Simulation summary

Q: What does Tersoff (force field) give for GeSi13 [Cm, no. 8] (+1.6% uniaxial strain along [010])?
A: The cell volume per atom is 20 Å³ per atom.

Task: estimate the PBEsol+DMFT result for F6FeTl [R-3, no. 148].
Answer: largest paramagnetic-state d-shell local moment at long times 4.794 μ_B and largest unscreened (instantaneous) d-shell local moment 4.813 μ_B

Q: What does PBEsol give for AgCl4Li3 [R3m, no. 160]?
A: The ρ is 2.626 g cm⁻³, the mean nearest-neighbour distance is 2.368 Å, the lattice parameter a is 3.905 Å, the unit-cell parameter c is 38.86 Å and the average nearest-neighbor distance at the 4-coordinate Ag site is 2.531 Å.

Q: What does SCAN+rVV10 give for RbNa2VO4 [I-42m]?
A: The effective mass of electrons is 2.27 m₀.

Q: What does rVV10 give for 1T-S2Ta?
A: The cell volume per atom is 20 Å³ per atom.
Experimentally, S2Ta (Fmm2) has a volume of 35.06 Å³/atom (diffraction).

Q: What does SevenNet-0 (machine-learned potential) give for GeMg2P4Pb [I-4, no. 82]?
A: The elastic modulus C44 is 19.47 GPa, the Poisson's ratio (Hill) is 0.356, the longitudinal sound velocity v_l (polycrystalline) is 4.363 km s⁻¹, the transverse sound velocity v_t of the polycrystalline aggregate is 2.060 km s⁻¹ and the Debye temperature Θ_D from the average sound velocity is 235.5 K.

Task: estimate the PBEsol result for Ti2Fe2Ir2SnAl [P-4m2] (-2% uniaxial strain along [110]).
Answer: cell volume per atom 14 Å³ per atom

Task: estimate the PBEsol result for CaCl6CsSb [P312, no. 149].
Answer: imaginary refractive index (193 nm) 0.244

Task: estimate the PBEsol result for Pd2RuSc4Zn [R-3m, no. 166].
Answer: formation energy from the elements -0.7 eV/atom

Q: What does PET-MAD-S 1.6 (machine-learned potential) give for D0a NbPt3?
A: The cell volume per atom is 16 Å³ per atom.
Experiment gives NbPt3 (P21/m) a volume of 15.35 Å³/atom (diffraction).

Task: estimate the r2SCAN result for SnSiGe2 [Pmc21].
Answer: formation energy from the elements 0.1 eV/atom

Q: What does HSE06 give for ilmenite LiNbO3 (+1.5% uniaxial strain along [1-100])?
A: The cell volume per atom is 11 Å³ per atom.
Experiment gives unstrained LiNbO3 (R-3) a volume of 11.26 Å³/atom (diffraction).

Q: What does LDA give for Cd2PbSe4Zn [P1, no. 1] (Cm order with 54% unlike pairs) (remark: doubtful: it includes the strain energy of another functional's geometry)?
A: The ΔE relative to the Cm ordered structure (46% unlike pairs) is -18.23 meV/atom.

Task: estimate the PET-MAD-S 1.6+D3(BJ) (machine-learned potential) result for CH3N3O2Se [P-1, no. 2] (-0.8% biaxial strain in the (010) plane).
Answer: cell volume per atom 12 Å³ per atom

Task: estimate the mBJ result for 2H-AgInO2 (remark: doubtful).
Answer: hole effective mass m_h* harmonically averaged over directions 1.429 m₀

Task: estimate the PET-OMat-S (machine-learned potential) result for Co2Fe5Ni [I4/mmm, no. 139] (-2% biaxial strain in the (001) plane).
Answer: cell volume per atom 11 Å³ per atom

Q: What does r2SCAN give for Ce2CuO4 [I4/mmm, no. 139]?
A: The density of states within about 0.2 eV of the Fermi energy is 0.516 states/eV per atom, the electron spin polarization in an energy window around E_F is 86.54 % and the largest single-site spin moment (m_max) is 0.657 μ_B.

Task: estimate the PBEsol result for PdPtSb4 [Imma, no. 74].
Answer: density of states within about 0.4 eV of the Fermi energy 0.330 states/eV per atom and relative energy vs. P4/mmm ordering 0.540 meV/atom

Task: estimate the PBEsol result for AuCu5 [Pmmn] (+0.75% uniaxial strain along [001]).
Answer: cell volume per atom 12 Å³ per atom

Q: What does PET-OMat-S (machine-learned potential) give for HfNW [P4/nmm, no. 129]?
A: The formation energy from the elements is -1.1 eV/atom.

Q: What does HSE06+D3 give for Ga2STe [P-3m1, no. 164]?
A: The lattice parameter a is 3.839 Å, the unit-cell parameter c is 33.02 Å, the ρ is 4.714 g cm⁻³, the mean nearest-neighbour distance is 2.463 Å, the shortest S nearest-neighbour distance is 2.407 Å and the longest S–neighbour distance in the first coordination sphere is 2.408 Å.

Task: estimate the TM result for In2TiF6 [P-3m1].
Answer: hole effective mass m_h* harmonically averaged over directions 1.798 m₀

Q: What does PBEsol give for AgPtIn3 [P2/m]?
A: The cell volume per atom is 21 Å³ per atom.

Task: estimate the PBEsol result for Mg4Pt2SrY [Amm2, no. 38].
Answer: cell volume per atom 22 Å³ per atom